L21 GeMnNi2 (pressure: 7.5 GPa) was studied in DFT-PBEsol, where its average volume per atom equals 11.3 Å^3/atom.
Mn3O8Ru in Pm (+0.8% uniaxial deformation along [100]) was studied in MACE-MPA-0 (machine-learned potential) (remark: not the ground state), where its average volume per atom equals 11.3 Å^3/atom.
Within DFT-PBEsol, Zr2CoNiIn in Cmmm (-1.5% biaxial strain in the (001) plane) is found to have an average volume per atom of 16.4 Å^3/atom.
Within rVV10, GeScGaS4 in R3m is found to have an average volume per atom of 21.2 Å^3/atom.
Within DFT-PBE, B2 AlRh in Pm-3m (pressure: 7.5 GPa) is found to have an average volume per atom of 13.1 Å^3/atom.
Within PET-OMAD-S (machine-learned potential), PbSnCdTe3 in I4mm is found to have an average volume per atom of 30.5 Å^3/atom.
ordered PtS0.5Se1.5 in P3m1 was studied in rev-vdW-DF2, where its average volume per atom equals 20.7 Å^3/atom.
Within DFT-PBE, AlGaInSb3 in P3m1 (+3.6% uniaxial deformation along [11-20]) is found to have an average volume per atom of 33.2 Å^3/atom.
Within PBE+U, BiNi2O6V in Cmcm is found to have an average volume per atom of 13.5 Å^3/atom.
Al2As3Ga in P3m1 (-0.8% uniaxial deformation along [1-100]) was studied in PET-OMAD-S+D3(BJ) (machine-learned potential), where its average volume per atom equals 22.1 Å^3/atom.
Within DFT-PBE, BaN2Si in Cmce (+1% uniaxial deformation along [010]) is found to have an average volume per atom of 15.8 Å^3/atom. Experimentally, unstrained BaN2Si (Cmce) has a volume of 15.09 Å³/atom (150 K, diffraction).
hexagonal close-packed Nb was studied in optB88-vdW, where its average volume per atom equals 18.8 Å^3/atom. Experiment gives Nb (Im-3m) a volume of 18.07 Å³/atom (diffraction).